First-principles data

NaC (sodium carbide) [P-6m2, No. 187] was studied in LAK (remark: doubtful: it includes the strain energy of another functional's geometry), where its ΔE relative to I41/acd equals 2304 meV atom⁻¹. Mg3Hg2S4Se [R3m, No. 160] was studied in DFT-PBEsol, where its volume per atom equals 24.4 Å3/atom. Within DFT-HSE06, AlCr2YO6 [R3, No. 146] (R3 order with 12% unlike pairs) (remark: not the ground state) is found to have a maximum spin magnetic moment on a single atom of 2.629 Bohr magnetons and a relative energy vs. the R3 ordering with 100% heteroatomic pairs of -2.882 meV atom⁻¹. Within DFT-r2SCAN, ZnBaNaSb [F-43m, No. 216] is found to have a Voigt-Reuss-Hill Poisson ratio ν_VRH of 0.323, a longitudinal wave speed c_L in a polycrystal of 2.963 km/s, a S-wave velocity of the polycrystalline material of 1.515 km/s and a θ_D from elastic constants of 159.8 K. HgFeCd2Te4 [Pmm2, No. 25] (+2.25% uniaxial strain along [010]) was studied in DFT-HSE06, where its calculated band gap equals 1.43 eV. AuCu3Sn4 [P-3m1] (+1% uniaxial strain along [11-20], other dimensions held) was studied in DFT-r2SCAN, where its electronic density of states near the Fermi level (within about 0.2 eV) equals 0.314 states/eV per atom, its ΔE vs. the undeformed cell equals 0.543 meV atom⁻¹ and its uniaxial stress (tension positive) equals 1.148 GPa. Ni2Se3 [P2_1/m, No. 11] was studied in DFT-r2SCAN, where its volume per atom equals 17.5 Å3/atom. Within PET-OMat-S+D3(BJ) (machine-learned potential), RuO4 (ruthenium tetroxide) [C2/c, No. 15] (+1% biaxial strain in the (001) plane) is found to have a volume per atom of 15.9 Å3/atom. Within GLLB-SC, CO2 (carbon dioxide) [P4_2/mnm, No. 136] (at 1.5 GPa) is found to have a calculated E_g (direct) of 11.46 eV. BiSn2Sr2 [Cmmm, No. 65] was studied in AM05 (remark: doubtful: it includes the strain energy of another functional's geometry), where its ΔH_f equals -0.60 eV per atom. AlAuCa [Pnma, No. 62] was studied in DFT-r2SCAN, where its ΔH_f equals -0.76 eV per atom. InCo2Mn [Fm-3m, No. 225] was studied in DFT-PBEsol, where its lowest zone-center optical phonon frequency (negative if imaginary) equals 202.5 cm-1. AgCo4Ir [P3m1, No. 156] was studied in MACE-MPA-0 (machine-learned potential) (remark: without LO-TO splitting), where its highest-frequency Γ mode without LO–TO splitting equals 231 cm-1. Within DFT-r2SCAN, CSe2 (carbon diselenide) [P-3m1, No. 164] (remark: doubtful: it includes the strain energy of another functional's geometry) is found to have a ΔE relative to P42/mnm of 823.2 meV atom⁻¹. Measurements on InSe (P63/mmc) at ambient pressure find a band gap of 1.34 eV (single crystal, 17 K, optical absorption edge). β-indium monoselenide (at 1 GPa) was studied in B1WC, where its calculated band gap equals 1.22 eV. Within HISS, C10H8As3O6V [C2, No. 5] is found to have a calculated band gap of 2.75 eV. Within DFT-r2SCAN, Ni3SrO4 [Pm-3n, No. 223] is found to have a ΔH_f of -1.48 eV per atom. Within DFT-HSE06, VMo2Si3C6 [P3m1] (+3% uniaxial strain along [1-100]) is found to have an electronic density of states near the Fermi level (within about 0.4 eV) of 0.197 states/eV per atom. Within mTASK, InRuNbSc [P4mm, No. 99] (-0.8% uniaxial strain along [100]) is found to have an electronic density of states near the Fermi level (within about 0.2 eV) of 0.693 states/eV per atom and an average Fermi velocity of 2.617 10⁵ m/s. B2 RuTi was studied in v2-sregTM, where its electronic density of states near the Fermi level (within about 0.2 eV) equals 0.244 states/eV per atom and its average Fermi velocity equals 7.173 10⁵ m/s. Within DFT-r2SCAN, KH3Cu2S2O10 [C2/m] is found to have a maximum spin magnetic moment on a single atom of 0.706 Bohr magnetons. Within DFT-HSE06, B2PAs [I-42d] (-0.8% uniaxial strain along [001]) is found to have a lattice constant a of 4.651 Å, a unit cell dimension c of 9.199 Å, a density of 4.256 g/cc, an average nearest-neighbour interatomic distance of 1.983 Å, a minimum first-shell distance around P of 1.958 Å and a distance from phosphorus to the furthest atom in its first coordination sphere of 1.958 Å. In2Sc6BN [P4/mmm, No. 123] was studied in SevenNet-0 (machine-learned potential), where its ΔH_f equals -0.80 eV per atom. When NiO (rocksalt (cubic), antiferromagnetic, Fm-3m) is measured, the ordered moment is 1.77 μB (for Ni). Within DFT (LDA), NiO (nickel oxide) [I4/mmm, No. 139] (spins parallel) is found to have an electronic density of states near the Fermi level (within about 0.4 eV) of 1.010 states/eV per atom, a maximum spin magnetic moment on a single atom of 0.005 Bohr magnetons and a spin polarisation in the vicinity of the Fermi level of -5.86 %. Within GFN1-xTB (tight binding), Co3Si [P6_3/mmc, No. 194] (+3% uniaxial strain along [0001]) is found to have a volume per atom of 10.7 Å3/atom. C8H28F10N4O2Ti2 [P21/c] was studied in DFT-PBEsol (remark: not the ground state), where its lowest zone-center optical phonon frequency (negative if imaginary) equals 45.01 cm-1. Within DFT-PBEsol, Mg3STe2 [Imm2] is found to have a lowest zone-center optical phonon frequency (negative if imaginary) of 49.95 cm-1, a mean electronic dielectric constant ε_∞ of 5.272 and a directionally averaged long-wavelength refractive index of 2.296. Within WC, FeCsF6 [R-3, No. 148] is found to have a magnetic moment per atom of 0.38 μ_B/atom. Within DFT-HSE06, Zn6HgCdTe8 [Cm, No. 8] is found to have a calculated E_g (direct) of 1.518 eV. Within DFT-HSE06, FeHf3Sc2 [P6_3/mmc, No. 194] is found to have a volume per atom of 21.2 Å3/atom. PdCs2F6 [Fm-3m, No. 225] was studied in DFT-PBEsol, where its calculated E_g (direct) equals 2.332 eV. Measurements on Ni2FeS4 (Fd-3m) find a volume of 15.14 Å³/atom (diffraction). Within SevenNet-l3i5 (machine-learned potential), violarite (Ni2FeS4) is found to have a volume per atom of 14.7 Å3/atom.